Simulation summary

We ran r2SCAN on Cu₂Y₃CsTe₆ [No. 12] and found that its total magnetic moment per atom is 0.00 μ_B/atom.

We ran r2SCAN+D4 on Cu2SiSe3 [P31] and found that its total magnetic moment per atom is 0.00 μ_B/atom.

We ran r2SCANh on Rb₂MoO₈ [No. 14] and found that its total magnetic moment per atom is 0.00 μ_B/atom.

When Na3Ba2Si2 [C2/m] is calculated with r2SCAN (remark: the magnetic order is undecided), the total magnetic moment per atom is 0.04 μ_B/atom.

We ran r2SCAN on Ti5AlSb2 [I4/mcm] and found that its total magnetic moment per atom is 0.00 μ_B/atom.

When TiMgDy₂O₆ [No. 14] is calculated with r2SCAN (remark: 4f moments left out), the total magnetic moment per atom is 0.00 μ_B/atom.

When Ga₄GeSb₂Se [No. 82] is calculated with r2SCAN+rVV10, the total magnetic moment per atom is 0.00 μ_B/atom.

We ran HSE06 on GaCsP [No. 71] and found that its total magnetic moment per atom is 0.00 μ_B/atom.

Experimentally, Fe17Y2 (R-3m) has a saturation moment per atom of 1.737 μB (10 K, neutron powder diffraction). We ran r2SCAN on rhombohedral Fe₁₇Y₂ [No. 166] and found that its total magnetic moment per atom is 2.26 μ_B/atom.

When Mo₃Ti₅ [No. 25] is calculated with r2SCAN+rVV10, the total magnetic moment per atom is 0.00 μ_B/atom.

We ran r2SCAN on InAg₆Mg₃ [No. 11] and found that its total magnetic moment per atom is 0.00 μ_B/atom.

When Nb₂ZrN₂ [No. 166] is calculated with r2SCAN, the total magnetic moment per atom is 0.00 μ_B/atom.